{"formula": "In2GaAlSb2As2", "sg": "Cm", "xc": "LAK", "calculated energy gap [eV]": 0.59}
{"formula": "ZrHfCu", "sg": "P4/nmm", "xc": "SevenNet-l3i5 (machine-learned potential)", "volume per atom [Å³/atom]": 19.1}
{"formula": "NbSn", "sg": "I4/mmm", "xc": "WC", "density of electronic states g(E) within roughly 0.2 eV on either side of the Fermi level [states/eV per atom]": 0.758, "average vF [10⁵ m/s]": 3.508}
{"formula": "iridium (Ir)", "case": "ε_biax = -1.5% in the (110) plane", "xc": "MS2", "density of electronic states g(E) within roughly 0.2 eV on either side of the Fermi level [states/eV per atom]": 0.845, "average vF [10⁵ m/s]": 8.286, "strain energy [meV per atom]": 17.64, "⟨σ∥⟩ (tension positive) [GPa]": -13.79}
{"formula": "Bi6O8S", "sg": "R-3", "xc": "r2SCAN meta-GGA", "hole eff. mass (directional harmonic avg.) [m₀]": 1.666}
{"formula": "Ba5AgZn4", "sg": "P4/mmm", "xc": "PET-MAD-S 1.6 (machine-learned potential)", "VRH shear modulus G [GPa]": 13.92, "polycrystalline Young's modulus (Hill) [GPa]": 35.47, "single-crystal elastic constant C11 [GPa]": 42.79, "single-crystal elastic constant C12 [GPa]": 17.68, "single-crystal elastic constant C13 [GPa]": 18.05, "single-crystal elastic constant C33 [GPa]": 42.77}
{"formula": "VSn2", "sg": "Fddd", "xc": "MACE-MPA-0 (machine-learned potential)", "volume per atom [Å³/atom]": 20.4, "measured": "volume = 20.24 Å³/atom (diffraction)"}
{"formula": "ordered GaP0.5As0.5", "sg": "P4/mmm", "xc": "r2SCAN+D3(BJ)", "ΔHf [eV atom⁻¹]": -0.06}
{"formula": "InSb5Te9", "sg": "P3m1", "xc": "PET-OMAD-S+D3(BJ) (machine-learned potential)", "compression modulus [GPa]": 48}
{"formula": "CuNi5Sb2", "sg": "I4/mmm", "xc": "PBEsol+DMFT", "largest local d moment surviving at long times in the paramagnet [μ_B]": 0.132, "maximum equal-time d-shell moment [μ_B]": 0.984, "quasiparticle mass renormalisation": 1.481}
{"formula": "WNb4", "sg": "C2/m", "xc": "r2SCAN meta-GGA", "⟨d⟩ from the Nb site to its 8 NNs [Å]": 2.835}
{"formula": "face-centered cubic argon", "case": "external pressure of 3 GPa", "xc": "rVV10", "remark": "doubtful", "hole eff. mass (directional harmonic avg.) [m₀]": 1.560}
{"formula": "VSi", "sg": "P213", "xc": "PBEsol+DMFT", "largest local d moment surviving at long times in the paramagnet [μ_B]": 0.158, "maximum equal-time d-shell moment [μ_B]": 1.868, "quasiparticle mass renormalisation": 1.246}
{"formula": "luzonite (Cu3AsS4)", "case": "external pressure of 1.5 GPa", "xc": "DFT-LDA", "density of electronic states g(E) within roughly 0.2 eV on either side of the Fermi level [states/eV per atom]": 0.108}
{"formula": "C5H10F6N2O4Se2", "sg": "P21/c", "xc": "SevenNet-0+D3(BJ) (machine-learned potential)", "compression modulus [GPa]": 9}
{"formula": "Ta8Co3NiAl12", "sg": "R-3m", "case": "external pressure of 5 GPa", "xc": "r2SCAN meta-GGA", "volume per atom [Å³/atom]": 14.2}
{"formula": "C7H11NO4", "sg": "P21", "case": "at 2 GPa", "xc": "r2SCAN+rVV10", "remark": "doubtful", "electron band mass [m₀]": 3.80}
{"formula": "TaV2Rh3Ni6", "sg": "C2/m", "xc": "DFT-LDA", "density of electronic states g(E) within roughly 0.4 eV on either side of the Fermi level [states/eV per atom]": 0.911}
{"formula": "NbV2Sb", "sg": "Ama2", "xc": "DFT (PBEsol)", "density of electronic states g(E) within roughly 0.2 eV on either side of the Fermi level [states/eV per atom]": 0.639, "VRH shear modulus G [GPa]": 86.36, "polycrystalline Young's modulus (Hill) [GPa]": 224.4, "Poisson's ratio (Voigt–Reuss–Hill average)": 0.299, "aggregate compressional wave velocity VP [km/s]": 6.003, "isotropic aggregate VS [km/s]": 3.214}
{"formula": "TiPtSe4", "sg": "P2/m", "xc": "rev-vdW-DF2", "density of electronic states g(E) within roughly 0.2 eV on either side of the Fermi level [states/eV per atom]": 0.330}
{"formula": "RuWO5", "sg": "C2/c", "xc": "TASK", "density of electronic states g(E) within roughly 0.4 eV on either side of the Fermi level [states/eV per atom]": 0.508}
{"formula": "WMo4Si3", "sg": "I4/mcm", "xc": "DFT (PBEsol)", "volume per atom [Å³/atom]": 14.1}
{"formula": "CsCl-type iron monoaluminide", "xc": "rev-vdW-DF2", "density of electronic states g(E) within roughly 0.2 eV on either side of the Fermi level [states/eV per atom]": 1.140, "average vF [10⁵ m/s]": 3.109, "spin polarization near EF [%]": -69.44, "largest local spin magnetic moment μ_spin [μ_B]": 0.654, "measured": "ordered moment = 0 μB (for Fe)"}
{"formula": "Rb2PbBr4", "sg": "C2/m", "xc": "PET-OMat-S (machine-learned potential)", "remark": "doubtful: it relaxed to a cell whose proportions differ from the given one's by over 8%; without LO-TO splitting", "highest-frequency Γ mode without LO–TO splitting [1/cm]": 125}
{"formula": "NaGeBiTe3", "sg": "P3m1", "case": "under uniaxial strain of +2% in the [0001] direction", "xc": "DFT (PBEsol)", "hole eff. mass (directional harmonic avg.) [m₀]": 0.396, "strain energy [meV per atom]": 1.290, "tension-positive uniaxial stress [GPa]": 0.756}
{"formula": "Ga4N2PSb", "sg": "R3m", "case": "at the lattice parameters of Al4N2PSb", "xc": "r2SCAN+rVV10", "density of electronic states g(E) within roughly 0.2 eV on either side of the Fermi level [states/eV per atom]": 0.167}
{"formula": "K2TaNbO6", "sg": "P4/mmm", "xc": "r2SCAN meta-GGA", "structural energy difference relative to the Cm form [meV per atom]": 3.60}
{"formula": "UGeS", "sg": "I4/mmm", "xc": "HSE06 hybrid DFT", "ΔHf [eV atom⁻¹]": -1.42}
{"formula": "Co3Ge", "sg": "Cmcm", "case": "AFM, alternating (001) planes", "xc": "DFT (PBEsol)", "volume per atom [Å³/atom]": 10.8}
{"formula": "ZnFe2O4", "sg": "I41/amd", "xc": "MACE-MPA-0 (machine-learned potential)", "remark": "doubtful", "compression modulus [GPa]": 155, "measured": "ZnFe2O4 (franklinite, spinel, Fd-3m): bulk modulus = 180 GPa (298 K, isothermal, K' fixed at 4, high-pressure X-ray diffraction)"}
{"formula": "ReMo3SSe7", "sg": "P3m1", "xc": "DFT-LDA", "magnetic moment [Bohr magnetons per atom]": 0.01}
{"formula": "CmPd3", "sg": "Pm-3m", "case": "+1.5% uniaxial strain along [110]", "xc": "DFT (PBEsol)", "density [g/cm^3]": 13.68, "⟨dNN⟩ [Å]": 2.887, "minimum first-shell coordination distance d_min of Pd [Å]": 2.887, "distance from Pd to its farthest first-shell neighbor [Å]": 2.935, "average lateral strain [%]": -0.478}